Computed values

[DD-RSH-CAM] Ti3O5(OH)2 (space group C2/m, #12), geometry optimized at the r²SCAN+rVV10 level: calculated minimum direct energy gap = 6.47 eV; vs measured: Ti3O5(OH)2 (layered trititanate, C2/m): band gap 3.65 eV (nanostructure, UV-vis diffuse reflectance)
[DFT-HSE06] CuSe3Br (space group Pmna, #53): E_form = -0.23 eV atom⁻¹
[PBE+D3] Hg3AsS4Cl (space group P63mc): calculated minimum direct energy gap = 1.80 eV
[B3LYP] 1:2 ordered perovskite Ba3MgTa2O9 (remark: of the electrons alone, at long wavelengths): refraction index = 2.00, linear birefringence = 0.0225